Calculated properties

| crystal | symmetry | case | method | remark | result | experimental value |
|---|---|---|---|---|---|---|
| InAlN2 | P3m1 | +0.5% uniaxial strain along [0001] | DFT (PBE) | - | calculated E$_g$^dir 0.859 eV | Al0.5In0.5N (alloy, wurtzite, P63mc): optical gap = 2.56 eV (film, sputtered on sapphire, degenerate n-type 10^20-10^21 cm-3, Burstein-Moss shifted) |
| ScCu2InO4 | P-3m1 | -3% biaxial strain in the (0001) plane | hybrid DFT (HSE06) | - | calculated E$_g$ 2.1 eV | - |
| MoVB$_2$ | I4$_1$md | - | SevenNet-0 (machine-learned potential) | - | heat of formation -0.7 eV/atom | - |
| Sn3S5Se | - | sheet | DFT (PBEsol) | doubtful | CBM depth below vacuum 5.3 eV | - |
| HfZrC$_2$O$_8$ | I-4m2 | at a pressure of 6 GPa | HSE06@PBE | - | calculated E$_g$ 6.6 eV | - |
| PbSiCl$_6$ | C2 | uniaxially strained by +2.4% along [100], zero transverse strain | HSE06@PBE | - | calculated E$_g$^dir 4.852 eV | - |
| α-GaPO$_4$ | P3$_1$21 | ε$_{biax}$ = +1.5% in the (0001) plane, all other strains zero | HSE06@PBE | - | calculated E$_g$ 6.2 eV | unstrained GaPO4 (P3121): band gap = 7.1 eV |
| InGaAs$_2$ | P-4m2 | same cell size and shape as InGaP$_2$ | MACE-MPA-0 (machine-learned potential) | - | G$_{VRH}$ 25.53 GPa; Young's modulus (Voigt–Reuss–Hill average) 70.06 GPa; elastic stiffness constant C$_{11}$ 135.2 GPa; elastic stiffness constant C$_{12}$ 54.69 GPa; elastic stiffness constant C$_{13}$ 83.49 GPa; elastic stiffness constant C$_{33}$ 109.3 GPa | - |
| Sn$_2$Zn$_3$As$_2$O$_2$ | I4/mmm | - | DFT (PBEsol) | - | lowest zone-center optical phonon frequency (negative if imaginary) -143.4 cm^-1 | - |
| Si$_5$C$_3$ | Cm | biaxially strained by -2.4% in the (001) plane | DFT (r2SCAN) | - | volume 12 Å³/atom | - |
| Zr2Mo2C3Si | P63mc | -0.75% uniaxial strain along [1-100] | DFT (r2SCAN) | - | near-Fermi-level density of states (DOS, window half-width ≈ 0.4 eV) 0.361 states/eV per atom; E$_{strain}$ 0.690 meV atom⁻¹; σ$_{uniaxial}$ (tensile > 0) -2.340 GPa | - |
| Ba$_2$RuNbO$_6$ | Pmmm | - | SevenNet-0 (machine-learned potential) | without LO-TO splitting | highest phonon wavenumber at q = 0 (without LO–TO splitting) 585 cm^-1 | - |
| ferberite (FeWO4) | P2/c | -1% uniaxial strain along [001] | PET-OMat-S (machine-learned potential) | - | E$_{strain}$ 0.614 meV atom⁻¹; σ$_{uniaxial}$ (tensile > 0) -1.711 GPa | - |
| low cristobalite (SiO$_2$) | - | -1% axial strain in the [001] direction | DFT (PBE) | - | volume 15 Å³/atom | unstrained SiO2 (P41212): volume = 14.40 Å³/atom (338 K, diffraction) |
| GeSiO$_4$ | I4$_1$md | - | rigid-ion Morse (force field) | - | volume 9 Å³/atom | - |
| CuGaPCl | I212121 | +1% biaxial strain in the (100) plane | DFT (PBEsol) | - | lattice parameter along the a axis 5.461 Å; b-axis length 5.681 Å; lattice parameter c 10.46 Å; ρ$_{calc}$ 4.086 g/cm³; average nearest-neighbor distance ⟨d$_{NN}$⟩ 2.295 Å; minimum first-shell coordination distance d$_{min}$ of Cu 2.202 Å | - |